First-principles data

## Pb4O2SBr2 (C2/m)
HSE06 results
a: 15.94 Å
lattice parameter b: 4.049 Å
c-axis length: 7.762 Å
ρ_calc: 7.343 g cm⁻³
mean distance to the closest neighbouring atom: 2.539 Å
lattice angle β of the conventional cell: 108.1 degrees

## Al5P2As2Sb (R3m)
revTPSS results
direction-averaged hole mass m_h (harmonic mean): 0.291 m_0

## Sc5TiIn6 (Immm), (001) surface, 13.3 Å film
HISS results
vacuum work function: 4.02 eV

## RbNaCuP (P21/m)
PBEsol results
average bond length from P to its 2 closest atoms: 2.223 Å

## Fe3C-type Pt3Si
PBEsol results
DOS within ~0.4 eV of E_F: 0.294 states/eV per atom

## Pd5CuAs (P4/mmm)
WC results
DOS within ~0.4 eV of E_F: 0.633 states/eV per atom

## Y8Bi3SbTe4 (R-3m), S_{Te} (site 1 of 2), 1-in-8 replacement
PBEsol results
substitution energy: -0.78 eV

## 2H-WSe2 (P63/mmc)
r2SCAN+D3(BJ) results
a: 3.297 Å
c-axis length: 13.08 Å
observed: a = 3.286 Å (synchrotron powder XRD)

## Mg7ReC12 (P1), dopant pair: middle
r2SCAN results
remark: doubtful
pair association energy (negative favors association): -0.523 eV

## Rb2PbCd2Se4 (C2/m)
PBEsol results
remark: doubtful
direction-averaged hole mass m_h (harmonic mean): 0.995 m_0

## NbNiB (P-62m), Fe_{Ni}, 1-in-9 replacement
vdW-DF2 results
DOS within ~0.4 eV of E_F: 0.606 states/eV per atom
spin polarisation near the Fermi level: 3.18 %
total magnetic moment per cell: 1.413 μB
maximum local spin moment: 1.345 μB

## LaPdCuSn2 (P21/m), (010)-oriented surface, 6.7 Å thick film
HSE06 results
calculated energy band gap: 0.00 eV

## SrIrCoO6 (P312)
SG4 results
volume per atom: 13.0 Å³/atom

## Mg2ZrO4 (C2/m), V_{Mg}^{0}, 42-atom simulation cell
HSE06 results
mean outward displacement of first-shell atoms from the defect site: 0.292 Å
maximum host-atom displacement Δr_max: 0.487 Å

## hexagonal YSi2, (10-11)-oriented surface, 15.7 Å thick film
HSE06 results
remark: doubtful: it includes the strain energy of another functional's geometry
γ_surf: 0.59 J/m^2

## Cs3K2AuAs2 (R-3m), Au_{As}^{0}, 32-atom simulation cell
HSE06 results
remark: doubtful
calculated energy of the lowest unoccupied state relative to the highest occupied state: 0.545 eV

## NiAlGe (F-43m), Zn_{Ni}, 1-in-8 replacement
PBEsol+DMFT results
max. long-lived d moment (PM state): 0.011 μB
maximum equal-time d-shell moment: 0.948 μB

## Sn3Si4C3 (P1), V_{C}^{0} (site 3 of 3), 30-atom simulation cell, with respect to the elemental phases
r2SCAN results
E_form: 0.96 eV

## La5ScZn4, (110) film, approximately 8 Å thick, with Cd on the outermost Zn sites
vdW-DF-C09 results
vacuum work function: 2.87 eV

## La2Pd4Ga3Si (C222), neutral Pd vacancy (site 3 of 3), 30-atom cell, from the pure elements
rev-vdW-DF2 results
remark: doubtful: it includes the strain energy of another functional's geometry
E_form: 1.77 eV

## V4ZnC2S (P-6m2), (11-20) surface, 6.0 Å film
LDA results
DOS within ~0.2 eV of E_F: 0.893 states/eV per atom

## SnGe2 (Imma)
PBEsol results
E_form: 0.05 eV atom⁻¹

## AlGe13C2 (Cm), dopant pair: middle
PBEsol results
DOS within ~0.4 eV of E_F: 0.171 states/eV per atom
pair association energy (negative favors association): -0.054 eV

## V6CrRu5 (Immm)
PBEsol results
volume per atom: 12.9 Å³/atom

## Ba3AlSb2O9 (P-3m1), N substituting for O (next to 2 Sb), 1 in 18
r2SCAN results
a: 5.725 Å
c-axis length: 7.021 Å
average distance from the dopant site to its 2 nearest neighbors: 1.988 Å
ΔV/V (per-atom volumes): -1.496 %

## NbPtCu (P-6m2), neutral Nb vacancy, 36-atom cell
optPBE-vdW results
DOS within ~0.4 eV of E_F: 0.679 states/eV per atom

## CoFe, (110) film, about 8 Å thick, with Pt for the outermost Fe
LDA results
DOS within ~0.2 eV of E_F: 1.226 states/eV per atom
spin polarisation near the Fermi level: -64.28 %
maximum local spin moment: 2.654 μB

## Ge2Si3 (I-4m2), V_{Ge}^{0} (next to 2 Ge and 2 Si), 50-atom simulation cell
r2SCAN results
calculated energy of the lowest unoccupied state relative to the highest occupied state: 0.000 eV

## Y4Cu2ZnGa (R-3m), Zn_{Y}^{0} (next to 4 Cu, 3 Ga and 1 Zn), 32-atom simulation cell, with respect to the elemental phases
r2SCAN+SOC results
remark: doubtful: it includes the strain energy of another functional's geometry
E_form: 1.13 eV

## CaPd6Cu6 (C2/m)
LDA results
DOS within ~0.4 eV of E_F: 0.378 states/eV per atom

## Mg2Ir3Zn3 (Amm2), Ag_{Ir} (site 2 of 2), 1-in-9 replacement
r2SCAN results
a: 2.883 Å
lattice parameter b: 11.88 Å
c-axis length: 7.018 Å
average distance from the dopant site to its 12 nearest neighbors: 2.811 Å
ΔV/V (per-atom volumes): 1.133 %

## V2Fe3Si (P63/mmc), (10-10) surface, 4.0 Å film
r2SCAN+rVV10 results
remark: doubtful
DOS within ~0.2 eV of E_F: 0.672 states/eV per atom
spin polarisation near the Fermi level: -5.97 %
maximum local spin moment: 3.164 μB